{"formula": "galena (PbS)", "measured": "longitudinal speed of sound = 3.77 km/s (galena, mean value for mineral), transverse speed of sound = 1840 m/s (cubic, 298 K), Debye temperature = 229 K (from elastic constants)", "xc": "rev-vdW-DF2", "longitudinal speed of sound in a polycrystal [km/s]": 3.582, "transverse speed of sound in a polycrystal [km/s]": 2.045, "elastic Debye temperature [K]": 223.4}
{"formula": "Zr4NiPd3Sn4", "sg": "P-43m", "xc": "DFT (PBE)", "longitudinal speed of sound in a polycrystal [km/s]": 4.992, "transverse speed of sound in a polycrystal [km/s]": 2.732, "elastic Debye temperature [K]": 327.8}
{"formula": "c-Si", "measured": "longitudinal speed of sound = 8600 m/s, or 8.6 km/s, transverse speed of sound = 5.84 km/s (approximate, anisotropic), Debye temperature = 625 K (diamond type)", "xc": "MACE-MPA-0 (machine-learned potential)", "longitudinal speed of sound in a polycrystal [km/s]": 8.157, "transverse speed of sound in a polycrystal [km/s]": 4.639, "elastic Debye temperature [K]": 561.6}
{"formula": "In3Ga3Sb2As4", "sg": "Cm", "xc": "DFT (PBEsol)", "longitudinal speed of sound in a polycrystal [km/s]": 4.085, "transverse speed of sound in a polycrystal [km/s]": 2.259, "elastic Debye temperature [K]": 248.7}
{"formula": "3C-SiC", "sg": "F-43m", "measured": "longitudinal speed of sound = 11.2 km/s (cubic), Debye temperature = 1200 K (3C, quoted as acoustic-phonon Debye temperature, approximate); SiC (phase not stated): transverse speed of sound = 7.54 km/s (ceramic, armour-grade tile, density 3.152 g/cm3, ultrasonic)", "xc": "PET-OMat-S (machine-learned potential)", "longitudinal speed of sound in a polycrystal [km/s]": 12.01, "transverse speed of sound in a polycrystal [km/s]": 7.640, "elastic Debye temperature [K]": 1143}
{"formula": "ordered In0.8Al0.2P0.6Sb0.3As0.1", "sg": "Pm", "xc": "PET-MAD-S 1.6 (machine-learned potential)", "longitudinal speed of sound in a polycrystal [km/s]": 4.399, "transverse speed of sound in a polycrystal [km/s]": 2.354, "elastic Debye temperature [K]": 259.6}
{"formula": "ordered LiZnAs0.75P0.25", "sg": "P-43m", "xc": "DFT (PBE)", "longitudinal speed of sound in a polycrystal [km/s]": 5.093, "transverse speed of sound in a polycrystal [km/s]": 3.128, "elastic Debye temperature [K]": 397.8}
{"formula": "InGaAlN3", "sg": "P21", "xc": "DFT (PBEsol)", "longitudinal speed of sound in a polycrystal [km/s]": 7.162, "transverse speed of sound in a polycrystal [km/s]": 3.966, "elastic Debye temperature [K]": 571.0}
{"formula": "Co4AlGa3", "sg": "Im-3m", "xc": "DFT (PBE)", "longitudinal speed of sound in a polycrystal [km/s]": 5.834, "transverse speed of sound in a polycrystal [km/s]": 3.047, "elastic Debye temperature [K]": 445.0}
{"formula": "Na5Ag3Se4", "sg": "P-43m", "xc": "DFT-LDA", "longitudinal speed of sound in a polycrystal [km/s]": 3.822, "transverse speed of sound in a polycrystal [km/s]": 1.980, "elastic Debye temperature [K]": 236.0}
{"formula": "rock-salt CaTe", "sg": "Fm-3m", "xc": "DFT-LDA", "longitudinal speed of sound in a polycrystal [km/s]": 4.262, "transverse speed of sound in a polycrystal [km/s]": 2.519, "elastic Debye temperature [K]": 266.7}
{"formula": "cubic BaNbO3", "xc": "MACE-MPA-0 (machine-learned potential)", "longitudinal speed of sound in a polycrystal [km/s]": 6.240, "transverse speed of sound in a polycrystal [km/s]": 3.326, "elastic Debye temperature [K]": 455.8}
{"formula": "ordered In0.5Al0.25Ga0.25As0.75Sb0.25", "sg": "Pm", "xc": "MACE-MPA-0 (machine-learned potential)", "longitudinal speed of sound in a polycrystal [km/s]": 4.127, "transverse speed of sound in a polycrystal [km/s]": 2.175, "elastic Debye temperature [K]": 238.3}
{"formula": "ordered CsIn0.5Al0.5Cl3", "sg": "Fm-3m", "xc": "DFT (PBEsol)", "longitudinal speed of sound in a polycrystal [km/s]": 3.200, "transverse speed of sound in a polycrystal [km/s]": 1.612, "elastic Debye temperature [K]": 173.8}
{"formula": "Al4AsP3", "sg": "P-43m", "xc": "PET-MAD-S 1.6+D3(BJ) (machine-learned potential)", "longitudinal speed of sound in a polycrystal [km/s]": 7.127, "transverse speed of sound in a polycrystal [km/s]": 4.076, "elastic Debye temperature [K]": 490.4}
{"formula": "ordered Si0.25Ge0.75C", "sg": "P-43m", "xc": "DFT (PBEsol)", "longitudinal speed of sound in a polycrystal [km/s]": 8.757, "transverse speed of sound in a polycrystal [km/s]": 5.478, "elastic Debye temperature [K]": 796.4}
{"formula": "zinc-blende BAs", "measured": "Debye temperature = 800 K (zincblende)", "xc": "DFT-LDA", "longitudinal speed of sound in a polycrystal [km/s]": 7.761, "transverse speed of sound in a polycrystal [km/s]": 5.018, "elastic Debye temperature [K]": 693.1}
{"formula": "Ga2Al4P2Sb3As", "sg": "P1", "xc": "MACE-MPA-0+D3(BJ) (machine-learned potential)", "longitudinal speed of sound in a polycrystal [km/s]": 5.258, "transverse speed of sound in a polycrystal [km/s]": 2.787, "elastic Debye temperature [K]": 319.8}
{"formula": "zinc-blende GaN", "sg": "F-43m", "measured": "GaN (P63mc): longitudinal speed of sound = 7.8 km/s (from the single-crystal elastic constants), transverse speed of sound = 4.444 km/s (single crystal, average of measured single-crystal elastic constants); GaN (wurtzite, P63mc): Debye temperature = 600 K", "xc": "PBEsol+D3(BJ)", "longitudinal speed of sound in a polycrystal [km/s]": 7.542, "transverse speed of sound in a polycrystal [km/s]": 4.072, "elastic Debye temperature [K]": 596.5}
{"formula": "ordered Al0.25In0.75Sb0.25As0.75", "sg": "R3m", "xc": "MACE-MPA-0 (machine-learned potential)", "longitudinal speed of sound in a polycrystal [km/s]": 4.014, "transverse speed of sound in a polycrystal [km/s]": 2.080, "elastic Debye temperature [K]": 224.3}
{"formula": "Sn2TiSiO8", "sg": "Immm", "xc": "DFT (PBE)", "longitudinal speed of sound in a polycrystal [km/s]": 7.769, "transverse speed of sound in a polycrystal [km/s]": 4.297, "elastic Debye temperature [K]": 642.0}
{"formula": "ordered In0.625Ga0.125Al0.25P", "sg": "Fmm2", "xc": "SevenNet-l3i5 (machine-learned potential)", "longitudinal speed of sound in a polycrystal [km/s]": 5.315, "transverse speed of sound in a polycrystal [km/s]": 3.062, "elastic Debye temperature [K]": 349.5}
{"formula": "zinc-blende AlP", "measured": "Debye temperature = 687 K (300 K)", "xc": "CHGNet 0.3.0 (machine-learned potential)", "longitudinal speed of sound in a polycrystal [km/s]": 6.715, "transverse speed of sound in a polycrystal [km/s]": 1.795, "elastic Debye temperature [K]": 221.2}
{"formula": "Sn2GeN4", "sg": "P21/m", "xc": "DFT (PBEsol)", "longitudinal speed of sound in a polycrystal [km/s]": 5.768, "transverse speed of sound in a polycrystal [km/s]": 2.675, "elastic Debye temperature [K]": 362.4}